Calculated properties

Y$_2$ScInN$_4$ (C2/m, No. 12), neutral yttrium-site vacancy ($\mathrm{V_{Y}}$) (site 1 of 2), periodic cell with 32 atoms by DFT (LDA) (remark: doubtful: the moment doesn't fit the electron count, so bands are partly filled on this k-mesh) => total spin moment m$_s$ of the cell 2.291 μB, largest single-site spin moment (m$_{max}$) 0.339 μB
MgCo (Fd$\bar{3}$m, No. 227) by DFT-PBEsol => a-axis lattice constant 11.20 angstrom [observed: a = 11.434 Å (diffraction)]